First-principles data

PET-MAD-S 1.6 (machine-learned potential) run on rhombohedral Al1 Ga2 S6 Sc1 (R3) finished: average volume per atom = 18.7 Å^3/atom
GGA-PBE run on tetragonal AgGaS2, -2% equibiaxial strain in (001) finished: out-of-plane strain normal to (001) = 2.768 %
GGA-PBEsol run on MoSi2-type Hf2Cu finished: average volume per atom = 18.0 Å^3/atom [observed: volume 18.64 Å³/atom (diffraction)]
MEAM (force field) run on B2 CoAl, at p = 9 GPa finished: average volume per atom = 11.1 Å^3/atom
TPSS run on monoclinic Ge2 Ni3 Pd1 Si2 (Pm) finished: mean density of states in a window of roughly ±0.2 eV centred on E_F = 0.292 states/eV per atom
GGA-PBE run on PtSe2, sheet finished: electron affinity = 4.35 eV
GGA-PBE run on thortveitite-type Cd2As2O7 finished: enthalpy of formation = -1.18 eV/atom
LDA run on BaHF (F-43m) finished: average volume per atom = 18.9 Å^3/atom
GGA-PBEsol run on orthorhombic Nb1 Si4 Zr1 (Amm2) finished: average volume per atom = 15.5 Å^3/atom
GGA-PBEsol run on CoAgAl2 (P4/mmm) finished: average volume per atom = 13.6 Å^3/atom
GGA-PBE run on L12 PtNi3 (Pm-3m) finished: elastic stiffness coefficient c44 = 123.9 GPa, maximum atom-resolved spin moment = 0.726 Bohr magnetons, ν (Hill average) = 0.306, longitudinal wave velocity of the polycrystalline aggregate = 5.109 km s⁻¹, v_t (polycrystal) = 2.702 km s⁻¹, Debye temperature from elastic wave velocities = 390.6 K
HSE run on RuFeS4 (P2/m), +0.5% biaxial strain in the (010) plane finished: calculated E_g = 1.85 eV
PBE+D2 run on trigonal C5 Si4 Sn1 (P3m1) (remark: doubtful: it includes the strain energy of another functional's geometry) finished: enthalpy of formation = 0.02 eV/atom
LDA run on purple plague (AuAl2) finished: calculated E_g = 0.00 eV [observed: band gap 0 eV (a metal, no gap)]
MACE-MPA-0 (machine-learned potential) run on Pb3CdTe4 (Imma) finished: average volume per atom = 33.9 Å^3/atom
GGA-PBE run on trigonal Al1 In2 N3 (P-3m1) finished: lattice parameter a = 3.179 Å, cell length c = 7.877 Å, theoretical density = 7.194 g cm⁻³, average nearest-neighbour interatomic distance = 2.222 Å
GGA-PBEsol run on CaSb2O6 (P-31m), on the lattice of PbSb2O6 finished: lowest zone-center optical phonon frequency (negative if imaginary) = 121.8 cm^-1, ⟨ε_∞⟩ = 3.553, static refractive index n(0) averaged over directions = 1.885, linear birefringence (e-ray index minus o-ray index) = -0.207
PBE0@PBE run on Ga3InP4 (P3m1) finished: calculated E_g = 2.38 eV
GGA-PBE run on Cu2Te (Imm2) finished: enthalpy of formation = 0.14 eV/atom [observed: Cu2Te (phase not stated): formation enthalpy -10 kcal/mol, or -0.145 eV/atom (298 K)]
vdW-DF-C09 run on orthorhombic Ni2 P1 (Pnma) finished: calculated E_g = 0.00 eV [observed: Ni2 P1 (P-62m): band gap 0 eV (metallic, no gap)]
SevenNet-l3i5+D3(BJ) (machine-learned potential) run on trigonal Ca1 O3 Zr1 (P3m1), +2% (0001) biaxial strain, out-of-plane dimension fixed finished: strain energy = 11.81 meV/atom, mean in-plane stress (negative in compression) = 7.088 GPa
HSEsol run on rhombohedral O6 Ti1 V3 (R3), +1% (0001) biaxial strain, out-of-plane dimension fixed finished: magnetic moment per atom = 0.10 μB per atom
MACE-MPA-0 (machine-learned potential) run on tetragonal O6 Sn1 Sr2 Ti1 (I4/m) finished: average volume per atom = 12.9 Å^3/atom
PET-MAD-S 1.6 (machine-learned potential) run on monoclinic Al3 Ga2 In1 N6 (Cm) finished: average volume per atom = 11.5 Å^3/atom
GW (G0W0 from LDA) run on trigonal Mo2 S2 Se1 Te1 (P3m1), +3% equibiaxial strain in (0001) (remark: doubtful) finished: calculated E_g = 0.56 eV
LDA run on monoclinic Ge1 Pd2 Pt2 Si3 (Pm) finished: mean density of states in a window of roughly ±0.2 eV centred on E_F = 0.252 states/eV per atom
GGA-PBE run on rock-salt AlN finished: calculated E_g = 4.42 eV [observed: AlN (wurtzite, P63mc): band gap 6.1 eV (0 K)]
SevenNet-l3i5 (machine-learned potential) run on rhombohedral Fe1 Na1 O6 Y2 (R-3) finished: average volume per atom = 12.5 Å^3/atom
SCAN run on orthorhombic Hf2 Mo1 Si8 W1 (Cmm2) finished: enthalpy of formation = -0.29 eV/atom
GGA-PBEsol run on rhombohedral Al1 As1 Ga3 Sb3 (R3m), +1.5% equibiaxial strain in (0001) finished: average volume per atom = 27.7 Å^3/atom
GGA-PBEsol run on monoclinic Mg1 S4 Zn3 (Pm) finished: enthalpy of formation = -0.95 eV/atom
PBE+D3(BJ) run on tetragonal Mg1 O6 Sn5 (P4mm), +2.4% equibiaxial strain in (001) finished: average volume per atom = 17.7 Å^3/atom